First-principles data

Task: estimate the r2SCAN result for Li2PtC2 (P-3m1) (+0.5% uniaxial strain along [11-20]).
Answer: volume per atom 13.3 Å3/atom

Q: What does PBEsol give for AuScSe2 (P3m1)?
A: The volume per atom is 24.6 Å3/atom.

Task: estimate the LDA result for Hf3Pt (P63/mmc, hexagonal) (under 2.5 GPa).
Answer: density of states within about 0.2 eV of the Fermi energy 1.022 states/eV per atom

Q: What does r2SCAN give for ordered W0.75Mo0.25Ge0.25Si1.75 (Amm2, orthorhombic) (ε_biax = -1.5% in the (010) plane)?
A: The volume per atom is 13.3 Å3/atom.

Task: estimate the PBEsol result for ZrGeSiO6 (P2, monoclinic).
Answer: volume per atom 18.2 Å3/atom

Task: estimate the PET-OMat-S (machine-learned potential) result for ordered Al2.5In1.5PSb2Bi (Cm, monoclinic).
Answer: polycrystalline shear modulus in the Voigt-Reuss-Hill approximation 23.59 GPa and E_Hill 60.34 GPa

Task: estimate the CHGNet 0.3.0 (machine-learned potential) result for wurtzite LiCl (remark: without LO-TO splitting).
Answer: highest phonon wavenumber at q = 0 (without LO–TO splitting) 290 1/cm
Experiment gives LiCl (Fm-3m) a highest zone-centre phonon of 201 cm⁻¹ (film, far-infrared transmission).

Q: What does r2SCANh give for RbLiS (P63/mmc, hexagonal)?
A: The calculated energy band gap is 3.66 eV.

Task: estimate the revPBE result for a sheet of WRe2S6.
Answer: ionisation energy 4.55 eV

Task: estimate the PBE+U result for LiCo11O17 (R3m).
Answer: largest single-site spin moment (m_max) 2.650 μB

Q: What does r2SCAN give for B2 MnPd (remark: not the ground state)?
A: The volume per atom is 15.1 Å3/atom.
When MnPd (Pm-3m) is measured, the volume is 15.63 Å³/atom (diffraction).

Q: What does PBE give for ordered CuTa0.5Nb0.5S3 (Pmc21, orthorhombic) (uniaxial strain ε = +1.6% along [010])?
A: The longest Ta–X distance (X = first-shell neighbor) is 2.817 angstrom and the mean lateral strain ε_lat is -0.423 %.